First-principles data

- ilmenite-type MgGeO3: DFT (PBEsol) atomic volume 10 Å^3/atom; vs observed: volume 9.67 Å³/atom (diffraction)